DFT results

Formula	Symmetry	System	Method	Remark	Result	expt.
K4ZnCSe	R3m	biaxially strained by -1% in the (0001) plane	DFT-PBE	-	relative change in the (0001) interplanar spacing 0.383 %	-
Be3MgS3Se	R3m	-	DFT-PBEsol	-	bulk modulus B 78 GPa	-
tantalum niobium vanadium oxide TaNb2VO10	Pm	-	DFT-PBE	-	V/N 13.6 Å^3/atom	-
Ga2SbF	R-3m	-	PET-MAD-S 1.6 (machine-learned potential)	without LO-TO splitting	highest phonon wavenumber at q = 0 (without LO–TO splitting) 135 cm-1	-
TaNiH	Cm	on the lattice of TaVH	PW91	-	mean density of states in a window of roughly ±0.2 eV centred on E_F 0.660 states/eV per atom; average electron speed at the Fermi level 3.337 10⁵ m/s	-
ordered In0.5Al0.5BN2	P-4m2	-	PET-OMat-S (machine-learned potential)	without LO-TO splitting	highest phonon wavenumber at q = 0 (without LO–TO splitting) 987 cm-1	-
trigonal tellurium	P3121	-	DFT (LDA)	-	ΔE (vs. P3221 phase) 0.01 meV/atom	-
SiH4 (silane)	Cmcm	-	DFT (LDA)	-	ΔH_f 0.25 eV per atom	-
tetragonal strontium nickel molybdate	-	-	DFT-r2SCAN	-	V/N 12.2 Å^3/atom	volume 12.16 Å³/atom (diffraction)
ordered CdS0.25Se0.25Te0.5	Pm	at 2 GPa	HSE06@PBE	-	calculated direct band gap 1.117 eV	-
macedonite (lead titanate)	-	-	GW (G₀W₀@PBE)	-	calculated electronic band gap 3.37 eV	-
zirconium tin sulfide ZrSn3S8	R-3m	+1.6% uniaxial strain parallel to [0001]	r2SCAN+D3(BJ)-ATM	-	electron effective mass 0.45 m0	-
ordered CuMnAs0.5Sb0.5	P21/m	-3% uniaxial strain parallel to [100]	DFT-PBE	-	mean density of states in a window of roughly ±0.4 eV centred on E_F 0.576 states/eV per atom; spin polarisation near the Fermi level -34.07 %; highest spin magnetic moment among all atomic sites 3.507 Bohr magnetons; E(ε) − E(0) 4.449 meV/atom; σ (uniaxial, tension positive) -3.077 GPa	-
yttrium scandium nitride YScN2	P-3m1	-	PET-OMat-S (machine-learned potential)	without LO-TO splitting	highest phonon wavenumber at q = 0 (without LO–TO splitting) 590 cm-1	-
GeSiCSn	P3m1	-	PET-MAD-S 1.6 (machine-learned potential)	-	V/N 18.4 Å^3/atom	-
MoS2 (molybdenum disulfide)	-	freestanding sheet, +1% uniaxial strain along the shortest lattice vector	GFN1-xTB (tight binding)	without LO-TO splitting	highest phonon wavenumber at q = 0 (without LO–TO splitting) 408 cm-1	-